Calculated properties

Crystal; Symmetry; Functional; Remark; Result; experiment
CdI2-type SiS2; P-3m1; Boltzmann equation in r²SCAN+rVV10; -; "Wigner coherence term as a fraction of the total lattice thermal conductivity at 300 K (r2SCAN, Boltzmann transport) 0.57 %; highest-to-lowest directional ratio of lattice thermal conductivity κl at 300 K obtained by solving the BTE with r2SCAN force constants 12.25; minimum principal component of κph(300 K) from the BTE at the r²SCAN level 2.90 W/m·K; mean phonon Γ/ω at 300 K (r2SCAN BTE) 1.03 %; mean κ_lat at T = 300 K obtained by solving the phonon Boltzmann equation with r2SCAN force constants 24.65 W/m·K"; -
HfSnTe4; Cmc21; Boltzmann equation in r²SCAN+rVV10; relaxed again to a volume 9% larger than its try's; "Wigner coherence term as a fraction of the total lattice thermal conductivity at 300 K (r2SCAN, Boltzmann transport) 2.24 %; highest-to-lowest directional ratio of lattice thermal conductivity κl at 300 K obtained by solving the BTE with r2SCAN force constants 6.28; minimum principal component of κph(300 K) from the BTE at the r²SCAN level 0.73 W/m·K; mean phonon Γ/ω at 300 K (r2SCAN BTE) 1.66 %; mean κ_lat at T = 300 K obtained by solving the phonon Boltzmann equation with r2SCAN force constants 2.30 W/m·K"; -
indium arsenate; P21/c; Boltzmann equation in r²SCAN; -; "Wigner coherence term as a fraction of the total lattice thermal conductivity at 300 K (r2SCAN, Boltzmann transport) 4.08 %; highest-to-lowest directional ratio of lattice thermal conductivity κl at 300 K obtained by solving the BTE with r2SCAN force constants 1.44; lowest directional κL at 300 K (r2SCAN) 8.10 W/m·K; mean phonon Γ/ω at 300 K (r2SCAN BTE) 1.83 %; mean κ_lat at T = 300 K obtained by solving the phonon Boltzmann equation with r2SCAN force constants 9.51 W/m·K"; -
magnesium hafnate; R3c; Boltzmann equation in r²SCAN; -; "Wigner coherence term as a fraction of the total lattice thermal conductivity at 300 K (r2SCAN, Boltzmann transport) 2.29 %; highest-to-lowest directional ratio of lattice thermal conductivity κl at 300 K obtained by solving the BTE with r2SCAN force constants 1.19; minimum principal component of κph(300 K) from the BTE at the r²SCAN level 11.36 W/m·K; mean phonon Γ/ω at 300 K (r2SCAN BTE) 1.33 %; Tr(κL)/3 (r2SCAN, T = 300 K) 12.1 W/m·K"; -
CdZrN2; P3m1; Boltzmann equation in r²SCAN; -; "Wigner coherence term as a fraction of the total lattice thermal conductivity at 300 K (r2SCAN, Boltzmann transport) 3.15 %; highest-to-lowest directional ratio of lattice thermal conductivity κl at 300 K obtained by solving the BTE with r2SCAN force constants 1.46; minimum principal component of κph(300 K) from the BTE at the r²SCAN level 5.31 W/m·K; mean phonon Γ/ω at 300 K (r2SCAN BTE) 3.41 %; Tr(κL)/3 (r2SCAN, T = 300 K) 6.94 W/m·K"; -
wurtzite-derived Zn2PN3; -; Boltzmann equation in r²SCAN; -; "Wigner coherence term as a fraction of the total lattice thermal conductivity at 300 K (r2SCAN, Boltzmann transport) 0.64 %; highest-to-lowest directional ratio of lattice thermal conductivity κl at 300 K obtained by solving the BTE with r2SCAN force constants 1.25; lowest directional κL at 300 K (r2SCAN) 26.88 W/m·K; mean phonon Γ/ω at 300 K (r2SCAN BTE) 1.06 %; mean κ_lat at T = 300 K obtained by solving the phonon Boltzmann equation with r2SCAN force constants 30.07 W/m·K"; -
HgIn4As4Se; R3m; Boltzmann equation in r²SCAN+rVV10; -; "Wigner coherence term as a fraction of the total lattice thermal conductivity at 300 K (r2SCAN, Boltzmann transport) 3.45 %; mean phonon Γ/ω at 300 K (r2SCAN BTE) 2.48 %"; -
Hf2AlN MAX phase; P63/mmc; Boltzmann equation in r²SCAN; -; "Wigner coherence term as a fraction of the total lattice thermal conductivity at 300 K (r2SCAN, Boltzmann transport) 0.00 %; mean phonon Γ/ω at 300 K (r2SCAN BTE) 0.60 %"; -
VS2Br2; P-1; Boltzmann equation in r²SCAN+rVV10; -; "Wigner coherence term as a fraction of the total lattice thermal conductivity at 300 K (r2SCAN, Boltzmann transport) 2.46 %; mean phonon Γ/ω at 300 K (r2SCAN BTE) 2.22 %"; -
zinc metagermanate ilmenite; -; Boltzmann equation in r²SCAN; -; "Wigner coherence term as a fraction of the total lattice thermal conductivity at 300 K (r2SCAN, Boltzmann transport) 3.87 %; highest-to-lowest directional ratio of lattice thermal conductivity κl at 300 K obtained by solving the BTE with r2SCAN force constants 1.49; lowest directional κL at 300 K (r2SCAN) 7.20 W/m·K; mean phonon Γ/ω at 300 K (r2SCAN BTE) 1.80 %; mean κ_lat at T = 300 K obtained by solving the phonon Boltzmann equation with r2SCAN force constants 9.49 W/m·K"; -
chalcopyrite BeSnAs2; I-42d; Boltzmann equation in r²SCAN+rVV10; -; "Wigner coherence term as a fraction of the total lattice thermal conductivity at 300 K (r2SCAN, Boltzmann transport) 0.46 %; highest-to-lowest directional ratio of lattice thermal conductivity κl at 300 K obtained by solving the BTE with r2SCAN force constants 1.14; minimum principal component of κph(300 K) from the BTE at the r²SCAN level 22.99 W/m·K; mean phonon Γ/ω at 300 K (r2SCAN BTE) 0.28 %; mean κ_lat at T = 300 K obtained by solving the phonon Boltzmann equation with r2SCAN force constants 25.18 W/m·K; direction-averaged lattice thermal conductivity κL for 20 nm grains at 300 K from dispersion-corrected r2SCAN 3.84 W/m·K"; -
Cs3SnTe3; C2/c; Boltzmann equation in r²SCAN+rVV10; -; "Wigner coherence term as a fraction of the total lattice thermal conductivity at 300 K (r2SCAN, Boltzmann transport) 49.00 %; highest-to-lowest directional ratio of lattice thermal conductivity κl at 300 K obtained by solving the BTE with r2SCAN force constants 1.62; minimum principal component of κph(300 K) from the BTE at the r²SCAN level 0.21 W/m·K; mean phonon Γ/ω at 300 K (r2SCAN BTE) 4.80 %; mean phonon thermal conductivity κph at 300 K calculated using r2SCAN with van der Waals corrections 0.25 W/m·K"; -
CuHgInTe3; Cm; Boltzmann equation in r²SCAN; -; "Wigner coherence term as a fraction of the total lattice thermal conductivity at 300 K (r2SCAN, Boltzmann transport) 3.82 %; mean phonon Γ/ω at 300 K (r2SCAN BTE) 3.48 %"; -
SiSeS; P21/c; Boltzmann equation in r²SCAN+D4; -; "Wigner coherence term as a fraction of the total lattice thermal conductivity at 300 K (r2SCAN, Boltzmann transport) 2.00 %; mean κ_lat at T = 300 K obtained by solving the phonon Boltzmann equation with r2SCAN force constants 3.81 W/m·K; mean phonon Γ/ω (r2SCAN+vdW, 300 K) 0.8 %; minimum principal component of κph(300 K) from the BTE at the r²SCAN level 1.11 W/m·K; lattice thermal conductivity anisotropy κ_max/κ_min at 300 K (dispersion-corrected r2SCAN) 6.12"; -
CaMg2Bi2; P-3m1; Boltzmann equation in r²SCAN; -; "Wigner coherence term as a fraction of the total lattice thermal conductivity at 300 K (r2SCAN, Boltzmann transport) 1.10 %; highest-to-lowest directional ratio of lattice thermal conductivity κl at 300 K obtained by solving the BTE with r2SCAN force constants 1.05; minimum principal component of κph(300 K) from the BTE at the r²SCAN level 4.65 W/m·K; mean phonon Γ/ω at 300 K (r2SCAN BTE) 1.50 %; mean κ_lat at T = 300 K obtained by solving the phonon Boltzmann equation with r2SCAN force constants 4.72 W/m·K; direction-averaged κL (r2SCAN, 300 K, 20 nm grains) 1.48 W/m·K"; thermal conductivity 2.9 W/(m K) (polycrystal, 302 K, less the electrons' part)
InAsSe; Pnma; Boltzmann equation in r²SCAN+rVV10; -; "Wigner coherence term as a fraction of the total lattice thermal conductivity at 300 K (r2SCAN, Boltzmann transport) 1.55 %; highest-to-lowest directional ratio of lattice thermal conductivity κl at 300 K obtained by solving the BTE with r2SCAN force constants 11.50; minimum principal component of κph(300 K) from the BTE at the r²SCAN level 0.95 W/m·K; mean phonon Γ/ω at 300 K (r2SCAN BTE) 1.36 %; mean κ_lat at T = 300 K obtained by solving the phonon Boltzmann equation with r2SCAN force constants 5.35 W/m·K"; -